Calculated properties

Crystal & Symmetry & System & Functional & Remark & Result & lab value \\
\hline
β′-MoO3 & P21/c & - & LDA & - & theoretical largest energy gap near the Fermi level 1.558 eV; theoretical gap between the highest occupied and lowest unoccupied levels 1.558 eV & MoO3 (Pnma): optical gap = 3.05 eV (approximate) \\
CdZn2STe2 & C222 & neutral vacant zinc site, 24-atom supercell & HSE06 & doubtful: the run may have ended in a false, metastable or unconverged electronic or spin state & theoretical largest energy gap near the Fermi level 0.866 eV; theoretical gap between the highest occupied and lowest unoccupied levels 0.000 eV & - \\
La4Ag3Sn & I4/mmm & In substituting for Sn, 1 in 4 & r2SCAN & - & substitutional energy 0.57 eV & - \\
Ga3Al2P4Sb & Imm2 & - & PBEsol & - & polycrystalline transverse sound velocity 3.365 km s⁻¹; Debye temperature derived from elastic moduli 398.8 K & - \\
In5Te6 & C2/m & neutral carbon at an interstitial site, 33-atom supercell, In-rich conditions & r2SCAN & - & formation energy 3.40 eV & - \\
(010)-oriented HgZnSe2 surface & Cm & film thickness 10.3 Å & r2SCAN & - & electron affinity χ 4.49 eV & - \\
Ti3Rh2Cu2Al & Pmm2 & - & r2SCAN & - & volume per atom 14.6 Å^3/atom & - \\
B-Nb2O5 & C2/c & - & SevenNet-0+D3(BJ) (machine-learned potential) & - & volume per atom 12.3 Å^3/atom & volume = 11.91 Å³/atom (diffraction) \\
V6BC3 & C2/m & - & MACE-MPA-0 (machine-learned potential) & - & K_0 287 GPa & - \\
(11-20)-oriented V2GaC surface & R3m & film thickness 5.8 Å & PBEsol & - & surface formation energy 2.95 J/m² & - \\
Pb4CdTe3S2 & Imm2 & - & r2SCAN & - & electron band mass 0.21 m₀ & - \\
WMoC2 & Imm2 & (100) surface, 4.3 Å film & r2SCAN & - & surface formation energy 3.84 J/m² & - \\